According to DFT-r2SCAN, Hg3TeSe2 in Cmc21 has a cell parameter a of 13.40 Å, a b-axis length of 7.724 Å, a c-axis length of 7.327 Å, a ρ of 7.773 g cm⁻³, an average distance from each atom to its closest neighbor of 2.713 Å and a shortest center-to-vertex distance in the Se coordination polyhedron of 2.687 Å.
At the DFT-HSE06 level, AuCuCs2Cl2Br4 in I4/mmm, #139 shows a cell parameter a of 7.732 Å, a c-axis length of 11.22 Å, a ρ of 4.537 g cm⁻³, an average distance from each atom to its closest neighbor of 2.657 Å, a shortest center-to-vertex distance in the Br coordination polyhedron of 2.459 Å and a maximum first-shell Br–neighbour separation r_max of 3.009 Å.
At the DFT-r2SCAN level, Y4Hf2As5P in Cm (+1.2% uniaxial strain along [010]) shows a cell parameter a of 20.70 Å, a b-axis length of 4.022 Å, a c-axis length of 6.867 Å, a ρ of 6.876 g cm⁻³, an average distance from each atom to its closest neighbor of 2.779 Å and a shortest center-to-vertex distance in the Y coordination polyhedron of 2.838 Å.
At the DFT-r2SCAN level, Ru5Ir in Cmmm, #65 shows a cell parameter a of 3.801 Å, a b-axis length of 11.39 Å, a c-axis length of 3.799 Å, a ρ of 14.08 g cm⁻³, an average distance from each atom to its closest neighbor of 2.677 Å and a shortest center-to-vertex distance in the Ru coordination polyhedron of 2.671 Å.
According to HSE06+D3, sulfur dioxide in Aea2, #41 (uniaxial [100] strain of -0.8%) has a cell parameter a of 6.050 Å, a b-axis length of 5.964 Å, a ρ of 1.873 g cm⁻³, an average distance from each atom to its closest neighbor of 1.423 Å, a shortest center-to-vertex distance in the O coordination polyhedron of 1.423 Å and a maximum first-shell O–neighbour separation r_max of 1.423 Å. Measurements on SO2 (Aea2) find a = 6.07, b = 5.94, c = 6.14 Å (143 K, diffraction, on the paper's own axes). Measurements on unstrained SO2 (phase not stated) find a density of 1.9 g/cm³.
According to DFT-r2SCAN, CoHfGe in Pnma, #62 (biaxial ε∥ = +1.2%, (001) plane) has a cell parameter a of 6.522 Å, a b-axis length of 3.933 Å, a c-axis length of 7.051 Å, a ρ of 11.39 g cm⁻³, an average distance from each atom to its closest neighbor of 2.494 Å and a shortest center-to-vertex distance in the Co coordination polyhedron of 2.386 Å.
At the DFT-r2SCAN level, Ba7Bi3O2 in I4/mmm shows a cell parameter a of 5.368 Å, a c-axis length of 29.58 Å, a ρ of 6.312 g cm⁻³ and an average distance from each atom to its closest neighbor of 3.017 Å.
According to DFT-HSE06, Tl3AgNa2S6 in C2/m, #12 has a cell parameter a of 6.815 Å, a b-axis length of 11.57 Å, a c-axis length of 6.967 Å, a ρ of 6.113 g cm⁻³, an average distance from each atom to its closest neighbor of 2.693 Å and a β angle of the conventional unit cell of 108.4 degrees.
At the DFT-HSE06 level, PbMgCd4Se4Te2 in Pmm2, #25 (external pressure of 3 GPa) shows a cell parameter a of 4.418 Å, a b-axis length of 4.343 Å, a c-axis length of 19.02 Å, a ρ of 5.699 g cm⁻³, an average distance from each atom to its closest neighbor of 2.656 Å and an average of the 4 shortest interatomic distances from the Pb site of 2.975 Å.
According to DFT-r2SCAN, ZrNbCN in Pmma (+0.5% biaxial strain in the (001) plane) has a cell parameter a of 5.454 Å, a b-axis length of 3.148 Å, a c-axis length of 5.477 Å, a ρ of 7.423 g cm⁻³, an average distance from each atom to its closest neighbor of 2.259 Å and a shortest center-to-vertex distance in the C coordination polyhedron of 2.260 Å.
According to DFT-PBEsol, RbMnBi in P4/nmm (remark: not the ground state) has a cell parameter a of 4.772 Å, a c-axis length of 8.610 Å, a ρ of 5.917 g cm⁻³ and an average distance from each atom to its closest neighbor of 3.112 Å. Measurements on RbMnBi (P4/nmm) find a = 4.785 Å (powder, 4.2 K, neutron diffraction).
At the DFT-r2SCAN level, BaTiSe3 in P63/mmc (+1% uniaxial strain along [0001]) shows a cell parameter a of 7.072 Å, a c-axis length of 6.116 Å, a ρ of 5.292 g cm⁻³, an average distance from each atom to its closest neighbor of 2.757 Å, a shortest center-to-vertex distance in the Ba coordination polyhedron of 3.536 Å and a maximum first-shell Ba–neighbour separation r_max of 3.669 Å. When unstrained BaTiSe3 (2H-BaNiO3 type, P63/mmc) is measured, a = 7.054, c = 6.033 Å.
At the r2SCAN+rVV10 level, chromium hexafluoride in R-3, #148 (external pressure of 4 GPa) shows a cell parameter a of 4.509 Å, a c-axis length of 12.42 Å, a ρ of 3.780 g cm⁻³, an average distance from each atom to its closest neighbor of 1.734 Å, a shortest center-to-vertex distance in the Cr coordination polyhedron of 1.734 Å and a maximum first-shell Cr–neighbour separation r_max of 1.734 Å.
According to DFT-r2SCAN, Ga3N2As in R3, #146 (external pressure of 3 GPa) has a cell parameter a of 5.953 Å, a c-axis length of 16.90 Å, a ρ of 5.996 g cm⁻³, an average distance from each atom to its closest neighbor of 2.036 Å, a shortest center-to-vertex distance in the Ga coordination polyhedron of 1.927 Å and a maximum first-shell Ga–neighbour separation r_max of 2.347 Å.
At the DFT-r2SCAN level, Mo2Ni in I4/mcm (+1.6% biaxial strain in the (001) plane) shows a cell parameter a of 6.017 Å, a c-axis length of 4.709 Å, a ρ of 9.764 g cm⁻³, an average distance from each atom to its closest neighbor of 2.499 Å, a shortest center-to-vertex distance in the Mo coordination polyhedron of 2.571 Å and a maximum first-shell Mo–neighbour separation r_max of 2.585 Å.
According to DFT-r2SCAN, full-Heusler GaRu2V has a cell parameter a of 5.980 Å, a ρ of 10.03 g cm⁻³ and an average distance from each atom to its closest neighbor of 2.589 Å. Measurements on it find a = 5.994 Å (powder X-ray diffraction).